We ran PET-OMat-S (machine-learned potential) on FeNiSi2Y [I-4m2] and found that its shear modulus (Hill average) is 91.15 GPa, its Young's modulus (Hill average) is 225.0 GPa, its elastic constant C11 is 240.9 GPa, its elastic constant C12 is 75.54 GPa, its elastic constant C13 is 99.37 GPa and its elastic constant C33 is 239.9 GPa.

When the (100) surface plane of beta-gallium oxide [C2/m] (11.9 Å thick film) is calculated with PBEsol, the calculated smallest direct gap is 2.219 eV. When bulk Ga2O3 (β, monoclinic, C2/m) is measured, the smallest direct gap is 4.76 eV.

When Ga substituting for Si (next to 3 Ge, 2 Si and 5 W) in W3GeSi5 [Fmm2] (1 in 15) is calculated with LAK, the density of states within about 0.4 eV of the Fermi level is 0.157 states/eV per atom.

We ran PET-OMAD-S (machine-learned potential) on O8SnZr3 [R-3] and found that its volume is 11.4 Å³/atom.

When the (110) surface plane of indium phosphide (InP) (6.2 Å thick film) is calculated with HSE06@PBE, the electron affinity is 4.40 eV. Experimentally, the (110) surface of InP (F-43m) has an electron affinity of 4.4 eV ((110) face, derived from the photoelectric threshold).

When the (11-20) surface of SnSi3 [P3m1] (6.0 Å film, hydrogen-capped) is calculated with PBE, the electron affinity is 3.00 eV.

When the (11-20) surface plane of CGe3 [P3m1] (7.3 Å thick film) is calculated with PET-MAD-S 1.6 (machine-learned potential), the surface energy is 0.59 J/m2.

We ran PBEsol on N3NbTi2 [I4/mmm] and found that its density of states within about 0.2 eV of the Fermi level is 0.420 states/eV per atom.

We ran PBE+D3 on Al3GaSb4 [P-43m] and found that its shear modulus (Hill average) is 30.94 GPa, its Young's modulus (Hill average) is 77.80 GPa, its energy of mixing from GaSb and AlSb in the F-43m structure is 2.599 meV/atom, its Poisson's ratio (Hill average) is 0.257, its Vickers hardness (empirical estimate) is 4.673 GPa and its longitudinal speed of sound in a polycrystal is 4.619 km/s.

When a neutral Se vacancy (site 2 of 2) in In3GaSe2S2 [P3m1] (under +1.5% of biaxial strain in the (0001) plane, 32-atom cell) is calculated with HSE06@PBE, the calculated widest gap near the Fermi level is 0.885 eV and the calculated gap between filled and empty levels is 0.885 eV.

We ran MS2 on palladium silicide (Pd2Si) [I4/mmm] (ε_biaxial = +1.5%, strain plane (001)) and found that its density of states within about 0.4 eV of the Fermi level is 0.407 states/eV per atom.

We ran PBEsol on YInScAlO6 [R3] and found that its formation energy is -2.99 eV/atom.

When TiSi2O6 [C222] is calculated with LAK (remark: doubtful: it includes the strain energy of another functional's geometry), the formation energy is -3.11 eV/atom.

We ran r2SCAN on the (110) surface of WNi [P4/mmm] (3.7 Å film) and found that its density of states within about 0.2 eV of the Fermi level is 1.238 states/eV per atom.

We ran PBE on the (10-10) surface of wurtzite AlN [P63mc] (10.8 Å film) and found that its mean distance to the nearest neighbour is 1.848 Å, its distance between the film's outermost nuclei is 8.937 Å and its shortest distance between two atoms is 1.774 Å.

When TiNb2Mo2N5 [P3m1] is calculated with PET-OMat-S (machine-learned potential), the formation energy is -0.94 eV/atom.

When a 2D sheet of α-germanium selenide [Pnma] (4-layer-thick film) is calculated with LDA, the ionization energy is 4.85 eV. When GeSe (orthorhombic (GeS-type, Pnma)) is measured, the ionisation energy is 5.47 eV (photoemission).

When Hf12AsS20Se3 [R3] is calculated with r2SCAN+rVV10, the largest spin moment on one atom is 0.273 μB.

When the (111) surface plane of gold (Au) [Im-3m] (3.7 Å thick film) is calculated with PBE, the density of states within about 0.2 eV of the Fermi level is 0.363 states/eV per atom.

We ran PBEsol on a neutral vacant In site in InN2Sc [P3m1] (36 atoms per supercell) and found that its net spin moment of the cell is 3 μB and its largest spin moment on one atom is 0.435 μB.

When GeMn3 [Pm-3m] is calculated with WC, the density of states within about 0.2 eV of the Fermi level is 1.100 states/eV per atom, the mean Fermi velocity is 1.877 10⁵ m/s, the spin polarisation near the Fermi level is 59.21 % and the largest spin moment on one atom is 1.692 μB. Measurements on GeMn3 (hexagonal, P63/mmc) find an ordered moment of 2 μB (for Mn, neutron diffraction).

When an In atom occupying a Ge lattice site (site 6 of 8) in Ge2N4Si [P1] (substituted fraction x = 1/8) is calculated with PBE, the net spin moment of the cell is 0.999 μB and the largest spin moment on one atom is 0.129 μB.

We ran MACE-MPA-0+D3(BJ) (machine-learned potential) on a 2D sheet of 1T-tin diselenide (number of layers: 1) and found that its cleavage energy is 0.39 J/m2.

When PdNiGe2 [Pmn21] is calculated with PBE (remark: doubtful: it includes the strain energy of another functional's geometry), the formation energy is -0.33 eV/atom.

When the (010) surface plane of FeB-type NiY [Pnma] (4.1 Å thick film) is calculated with PBEsol (remark: doubtful), the work function is 3.22 eV.

We ran PBE0@PBE on zinc indium sulfide (ZnIn2S4) [I4_1/amd] and found that its calculated widest gap near the Fermi level is 3.090 eV and its calculated gap between filled and empty levels is 3.090 eV. Measurements on ZnIn2S4 (phase not stated) find a band gap of 2.2 eV.

When O substituting for N (site 2 of 4) in YSc7N8 [P2/m] (1 in 16) is calculated with PBE (remark: doubtful: it includes the strain energy of another functional's geometry), the substitution energy is -2.91 eV.

We ran PBE on the (11-20) surface plane of BrClK2 [R-3m] (6.9 Å thick film) and found that its mean distance to the nearest neighbour is 3.179 Å, its distance between the film's outermost nuclei is 4.763 Å and its shortest distance between two atoms is 3.139 Å.

We ran vdW-DF-C09 on the (10-10) surface of L11 PtCu [R-3m] (4.7 Å film) and found that its calculated band gap is 0.00 eV.

When a sheet of HfZrSeS3 is calculated with HSE06, the ionization energy is 6.70 eV.

We ran PBEsol+D3 on the (010) surface plane of AsGaIn2P2 [Imm2] (8.3 Å thick film) (remark: doubtful: it includes the strain energy of another functional's geometry) and found that its surface energy is 0.81 J/m2.

When the (100) surface plane of molybdenum diphosphide (MoP2) [C2/m] (7.4 Å thick film) is calculated with LDA, the work function is 4.90 eV.